rhombohedral DyCuS2 (space group R-3m)
functional: rev-vdW-DF2
remark: 4f moments left out
magnetic moment: 0.00 μB per atom

Mn2WSi (space group Fm-3m)
functional: PBE
calculated band gap: 0.00 eV

monoclinic Fe(SeO4)F (space group C2/c)
functional: r2SCAN
formation energy: -1.26 eV per atom

Ca3H4Te (space group P4/mmm)
functional: r2SCAN
volume: 16.9 Å³ per atom

triclinic TlAu3I4 (space group P-1)
functional: HSE06
calculated least direct gap: 2.57 eV

hexagonal LuAuSi (space group P63mc), treated as non-magnetic
functional: r2SCAN
formation energy: -0.82 eV per atom

cubic CsTlCl3 (space group Fm-3m)
functional: a fit to the RPA's screening (on r²SCAN's bands)
inverse range of the screening: 1.11 Å⁻¹

cubic Rb2CuSbCl6 (space group Fm-3m)
functional: HSE06
calculated least direct gap: 2.83 eV

monoclinic CeMg8Zn (space group C2/m)
functional: r2SCAN
volume: 22.4 Å³ per atom

trigonal TiSbI3Cl4 (space group P-3)
functional: HSE06
calculated band gap: 2.34 eV

TmIr3B4 (space group P63/m)
functional: PBE
remark: 4f moments left out
magnetic moment: 0.00 μB per atom

rhombohedral Ba2EuO3 (space group R-3m)
functional: r²SCAN+rVV10
volume: 18.7 Å³ per atom

orthorhombic CoRuP (space group Pnma)
functional: r2SCAN
magnetic moment: 0.66 μB per atom

γ-Ge3N4 (space group Fd-3m)
functional: AFQMC on cohesion (with the RPA's size correction)
cohesive energy by AFQMC: 4.58 eV per atom
share of the cohesive energy that comes from correlation: 56 %

tetragonal Th3Ge2 (space group P4/mbm)
functional: PBE
volume: 26.6 Å³ per atom
lab value: volume = 26.51 Å³/atom (diffraction)

monoclinic Cu3Rh4O8 (space group C2/m)
functional: r2SCAN
volume: 12.4 Å³ per atom

tetragonal CsCaRu4As4 (space group P4/mmm)
functional: the learned potential PET-MAD, at its own relaxed structure and not DFT's
volume, as a learned potential alone relaxes it: 21.33 Å³ per atom
formation energy, as a learned potential alone relaxes it: -0.632 eV per atom
energy above rivals, as a learned potential alone relaxes it: -16 meV per atom

cubic ErIrSb (space group F-43m)
functional: r²SCAN+rVV10
volume: 22.6 Å³ per atom

monoclinic Tl3InCl6 (space group P21/c)
functional: r²SCAN+rVV10
density: 5.33 g/cm³
energy above competing phases: 27 meV/atom
cohesive energy: 3.09 eV/atom

Cs2AgFeCl6 double perovskite, element: Fe
functional: PBEsol+U+V
mean U by linear response: 5.53 eV
mean V to the ligands by linear response: 0.38 eV

EuPd2Ga (space group Cmcm)
functional: r2SCAN
volume: 19.5 Å³ per atom

orthorhombic Na2CdS2 (space group Pbcn)
functional: HSE06
calculated least direct gap: 2.89 eV

guyanaite (CrO(OH)) (space group Pmn21)
functional: spin-polarised G₀W₀@r²SCAN (with PBE+U's spin-orbit coupling added)
splitting of the conduction edge between the spins by G0W0 from r2SCAN with spin-orbit coupling: 0.00 eV
band gap by G0W0 from r2SCAN with spin-orbit coupling: 3.80 eV
margin from the conduction edge up to the lowest empty d level by G0W0 from r2SCAN with spin-orbit coupling: 0.00 eV

orthorhombic UIrSi (space group Cmcm)
functional: r2SCAN
volume: 19.1 Å³ per atom